Calculated properties

HSE gives orthorhombic As2O2S (space group Pmn21) a calculated least direct gap of 4.10 eV.
optB86b-vdW gives monoclinic Bi2ClF5 (space group Cm) a calculated least direct gap of 4.32 eV.
HSE gives orthorhombic CsH (space group Cmcm) a calculated least direct gap of 3.55 eV. In experiments on CsH (Fm-3m), the band gap is 4.4 eV (at zero pressure).
HSE predicts that orthorhombic TlI has a calculated least direct gap of 2.65 eV. When it is measured, the band gap is 2.8 eV.
optB86b-vdW gives PbSbO2I (space group I4mm) a calculated least direct gap of 1.83 eV. Experimentally, PbSbO2I (alloy, I4/mmm) has a band gap of 2.48 eV (UV/Vis diffuse reflectance).
HSE gives pyrite-type PtP2 a calculated least direct gap of 2.12 eV.
r²SCAN gives trigonal YLiTe2 (space group P-3m1) a calculated least direct gap of 2.12 eV.
HSE gives tetragonal Ba2TlBr3F2 (space group I4/mmm) a calculated least direct gap of 3.17 eV.
HSE predicts that trigonal Nb2Cd2Mg2O9 (space group P-3c1) has a calculated least direct gap of 3.92 eV.
HSE predicts that NaAsS2 (space group P21/c) has a calculated least direct gap of 2.07 eV. Measurements on it find a band gap of 2.23 eV.
HSE predicts that monoclinic Mo3Se2S4 (space group C2/c) has a calculated least direct gap of 1.58 eV.
HSE predicts that Te6O11Cl2 (space group P21) has a calculated least direct gap of 4.18 eV.